We ran r²SCAN on ThCN (C2/c) and found that its shear modulus μ is 26 GPa and its E is 73 GPa.
We ran HSE06 on BeSiF6 (Imm2) and found that its theoretical lowest direct bandgap is 9.56 eV, its ρ is 2.73 g/cc and its E_compound − E_competing phases is 122 meV atom⁻¹.
When LaAgTiO4 (P4/nmm) is calculated with HSE06, the theoretical Eg is 2.96 eV.
When Zr4NiIr (I422) is calculated with r²SCAN, the cell volume per atom is 19.2 A^3/atom.
We ran r2SCAN+U+rVV10 on NaNiWCl6 (P2221) and found that its maximum local moment m_max is 1.81 Bohr magnetons and its magnetisation μ0M is 0.00 T.
When carborundum (Pmn21) is calculated with r²SCAN, the ρ is 2.78 g/cc, the E_compound − E_competing phases is 372 meV atom⁻¹ and the cohesive energy is 6.07 eV per atom. In experiments on SiC (3C, F-43m), the cohesive energy is 1239.9 kJ/mol (298 K, enthalpy of atomisation from thermochemical data). In experiments on SiC (4H, P63mc), the density is 3.22 g/cm³ (298 K, from lattice parameters).
When Li3TeI (P21/m) is calculated with r2SCAN+rVV10, the magnetization M is 0.00 μB per atom.
We ran r²SCAN on GdRh5H4 (Cccm) and found that its E_f is -0.25 eV per atom.
When KNa2BiF6 (R3) is calculated with an optimally tuned hybrid (PBE-based), the optimally tuned short-range exact-exchange fraction is 42.8 % and the WF spread Ω for the orbital used to tune the hybrid is 5.47 Å².
When CoICl (Cc) is calculated with r²SCAN, the ρ is 3.71 g/cc and the cohesive energy is 3.06 eV per atom.
We ran r2SCAN+U on RbInCrF4 (Cccm) and found that its maximum local moment m_max is 2.90 Bohr magnetons, its magnetisation μ0M is 0.00 T and its E(lowest non-FM order) − E(FM) is -4 meV per magnetic atom.
When Pb3Eu2Te5 (I4/mmm) is calculated with r2SCAN+rVV10, the cell volume per atom is 34.5 A^3/atom.
When Zr3N4 (C2/m) is calculated with PBE, the cell volume per atom is 15.4 A^3/atom. When Zr3N4 (I-43d) is measured, the volume is 10.94 Å³/atom (diffraction).
We ran derived from the RPA on formation and cohesion (on PBEsol's orbitals) on CsSnS3 (P-1) and found that its E_form(RPA) normalised by the number of S atoms is -1.45 eV.
We ran r²SCAN on Ti5Sn2Si (I4/mcm) and found that its shear modulus μ is 68 GPa and its E is 172 GPa.
We ran r2SCAN+rVV10 on Na2Ba3C6S4 (R-3m) and found that its ρ is 3.53 g/cc, its E_compound − E_competing phases is 63 meV atom⁻¹, its cohesive energy is 5.67 eV per atom and its electronic density of states at the Fermi level N(EF) is 0.12 per eV per atom.
We ran r²SCAN on Pt5SbTe3Se (R3m) and found that its cell volume per atom is 22.5 A^3/atom.
We ran r2SCAN+rVV10 on LiVN2 (Fdd2) and found that its E_f is -0.97 eV per atom.
We ran r2SCAN+rVV10 on ThHgPo3 (Cmcm) and found that its shear modulus μ is 17 GPa and its E is 45 GPa.
We ran r2SCAN+rVV10 on Ta2NS2 (R-3m) and found that its ρ is 9.45 g/cc, its cohesive energy is 6.74 eV per atom and its electronic density of states at the Fermi level N(EF) is 0.213 per eV per atom.
We ran r²SCAN on YFe2GeSi (I4mm) and found that its B0 is 120 GPa.
When VWF6 (R-3) is calculated with r²SCAN, the E_f is -2.79 eV per atom.
When Li2BaSn (Pmmn) is calculated with r²SCAN, the cell volume per atom is 28.5 A^3/atom.
We ran r²SCAN on monoclinic V6C5 (C2/m) and found that its magnetization M is 0.00 μB per atom.